PBEsol run on C2 Mo2 Ta1 (P4/mbm) finished: heat of formation = 0.12 eV per atom
HSE06 run on Ag6 Nb1 Ta2 (R-3m) finished: theoretical band gap = 0.00 eV
HSE06 run on Ru3 Ta5(110) surface (P4/mmm), 4.5 Å thin film (remark: doubtful: it includes the strain energy of another functional's geometry) finished: γ_surf = 2.61 J/m²
PBEsol run on Ca1 Ga2 La2 Ni4(110) surface (C2/m), 7.6 Å thin film finished: work function φ = 3.01 eV
TM run on Tl4ZrSe4 (C2/m) finished: hole effective mass (harmonic mean over directions) = 0.362 m_0
r2SCAN run on PdS (P63/mmc) finished: mean atomic volume = 16.2 Å^3/atom [measured: PdS (P42/m): volume = 17.08 Å³/atom (diffraction)]
Stillinger-Weber (force field) run on Cd3 Hg1 S4 (Amm2) finished: G_Hill = 36.85 GPa, VRH Young's modulus = 92.48 GPa, ν (Hill average) = 0.255, speed of sound (longitudinal, polycrystalline) = 4.492 km s⁻¹, transverse elastic wave velocity in the polycrystal = 2.577 km s⁻¹, Debye temperature (elastic) = 291.8 K
r2SCAN+D4 run on Cd3 S2 Te1 (Fdd2), I_Te center, 1/4 substitution finished: theoretical largest energy gap near the Fermi level = 1.034 eV, theoretical ε(lowest unoccupied) − ε(highest occupied) = 0.000 eV
r2SCAN run on Ag4Zn2Al (Cmmm), neutral Al vacancy, 28-atom cell, from the pure elements (remark: doubtful: it includes the strain energy of another functional's geometry) finished: defect formation enthalpy ΔHf = 1.15 eV
PBEsol run on Cu1 Ga3 In1 (P2_1/m) finished: mean atomic volume = 17.6 Å^3/atom
HSE06 run on Ir1 Rb1 Te2 (R-3m) (remark: doubtful: it includes the strain energy of another functional's geometry) finished: heat of formation = -0.69 eV per atom
Stillinger-Weber (force field) run on Hg1 S1 Se1 Te2 Zn3 (Fmm2) finished: mean atomic volume = 26.0 Å^3/atom
r2SCAN-L run on Hg1 Pb1 Sr1 (P6_3mc) (remark: doubtful: it includes the strain energy of another functional's geometry) finished: heat of formation = -0.47 eV per atom
HSE06 run on KScIn2Br6 (R3), neutral Br vacancy (site 1 of 2), 30-atom cell (remark: doubtful: a hybrid seldom loses a moment, so this one has probably kept a false state from its start) finished: theoretical largest energy gap near the Fermi level = 2.501 eV, theoretical ε(lowest unoccupied) − ε(highest occupied) = 0.000 eV, net spin magnetic moment per cell = 0.000 μB, largest atomic spin magnetic moment = 0.004 μB
r2SCAN run on Ag4 Mg2 Sr1(100) surface (I4/mmm), 7.2 Å thin film finished: ⟨dNN⟩ = 2.837 Å, distance between the top and bottom atomic planes of the slab = 6.075 Å, minimum interatomic distance = 2.751 Å
mBEEF run on C1 Sb3 Zr5 (P6_3/mcm), Ti_Zr center (17-fold site), 1/20 substitution finished: mean density of states in a window of roughly ±0.4 eV centred on EF = 0.533 states/eV per atom